How well do first-principles methods describe C16H18N4O2 (P-1)?

Volume. Calculations give 8.4 Å³/atom with r2SCAN+rVV10. Measurements give 9.10 Å³/atom (296 K, diffraction).